Simulation summary

## NaO3 (sodium ozonide) (P21), +1% uniaxial strain along [001]
r2SCAN+rVV10 results
mean atomic volume: 12.6 Å^3/atom
experiment: unstrained NaO3 (Imm2): volume = 13.33 Å³/atom (diffraction)

## nickel zinc antimonide Ni4ZnSb (C2/m)
DFT-r2SCAN results
mean atomic volume: 12.4 Å^3/atom

## CdZn2In2O6 (R3m), at 5 GPa
N12 results
mean atomic volume: 12.9 Å^3/atom

## half-Heusler TiNiSn (F-43m)
DFT (LDA) results
mean atomic volume: 16.3 Å^3/atom
experiment: volume = 17.44 Å³/atom (diffraction)

## La2AgAuIn2Ga4 (C2), +1.6% biaxial strain in the (001) plane
DFT-PBEsol results
mean atomic volume: 22.0 Å^3/atom

## yttrium gallium nitride YGaN2 (P-4m2)
DFT (LDA) results
mean atomic volume: 14.1 Å^3/atom

## V-Cr compound VCr2 (Fd-3m)
MACE-MPA-0 (machine-learned potential) results
mean atomic volume: 12.6 Å^3/atom

## Fe-Co compound Fe4Co5 (I4/mmm)
DFT-HSE06 results
remark: doubtful: it relaxed to a cell whose proportions differ from the given one's by over 8%
mean atomic volume: 12.0 Å^3/atom

## Ga5P4Sb (Imm2)
PBEsol+D3 results
mean atomic volume: 21.7 Å^3/atom

## SeO3 (selenium trioxide) (P21/c)
optPBE-vdW results
mean atomic volume: 15.4 Å^3/atom
experiment: SeO3 (P-421c): volume = 15.32 Å³/atom (diffraction)

## MgZn2Ge3As6 (C2)
r2SCAN+SOC results
mean atomic volume: 23.2 Å^3/atom

## silver tin antimonide Ag4SnSb (P4/mmm), +1% biaxial strain in the (110) plane
DFT-HSE06 results
remark: doubtful: the k-mesh, or the interpolation on it, may be too coarse
mean atomic volume: 20.6 Å^3/atom

## MgTi5 (P-6m2), at 15 GPa
HSE03 results
mean atomic volume: 15.9 Å^3/atom

## Ga2Al3As5 (R3m), at 4 GPa
DFT-r2SCAN results
mean atomic volume: 21.8 Å^3/atom

## Nb3MoW2Ru3Ni3 (P-1)
DFT-r2SCAN results
mean atomic volume: 14.3 Å^3/atom

## Hf-Mn-Rh compound Hf2MnRh (P4/mmm), +0.8% uniaxial strain along [110]
DFT-HSE06 results
mean atomic volume: 16.4 Å^3/atom

## Sr-Zn-Al compound Sr2Zn3Al (P-6m2)
MACE-MPA-0 (machine-learned potential) results
mean atomic volume: 25.6 Å^3/atom

## InAl3N3As (R3m)
HSE12s+SOC results
mean atomic volume: 14.1 Å^3/atom

## sodium gallium sulfide NaGaS2 (I4/mcm)
DFT-PBEsol results
mean atomic volume: 21.5 Å^3/atom

## lithium mercury bismuth fluoride LiHgBiF6 (P3)
DFT-PBEsol results
mean atomic volume: 12.2 Å^3/atom

## Al-Zr-Sn compound Al6ZrSn (Amm2)
PET-OMat-S (machine-learned potential) results
mean atomic volume: 18.5 Å^3/atom

## strontium platinum phosphide SrPt3P (P4mm)
DFT-HSE06 results
mean atomic volume: 18.3 Å^3/atom

## Cu2InGaTe4 (I-42m)
DFT-HSE06 results
mean atomic volume: 29.1 Å^3/atom

## Sc-Zr-Al compound ScZrAl (P4/nmm)
DFT (LDA) results
mean atomic volume: 19.7 Å^3/atom

## Y-Pd-Al compound YPd3Al2 (P6/mmm)
DFT-r2SCAN results
mean atomic volume: 17.4 Å^3/atom

## La-Ta-Nb-Co compound La2TaNb3Co4 (C222)
DFT-r2SCAN results
mean atomic volume: 18.8 Å^3/atom

## In2Ga2PSbAs2 (Pm)
r2SCAN+SOC results
mean atomic volume: 26.3 Å^3/atom

## indium lead bromide In2PbBr6 (R3)
HSE06+D3 results
mean atomic volume: 38.8 Å^3/atom

## Cr-Cu-In compound CrCu4In (F-43m)
PET-OMat-S (machine-learned potential) results
mean atomic volume: 14.0 Å^3/atom

## Ag2CdGeTeSe3 (Cm)
MS0 results
mean atomic volume: 27.6 Å^3/atom

## cesium tin telluride CsSnTe3 (P-1)
DFT-PBEsol results
mean atomic volume: 40.8 Å^3/atom

## GeSi7 (Cm), -2.4% biaxial strain in the (001) plane
DFT (LDA) results
mean atomic volume: 19.2 Å^3/atom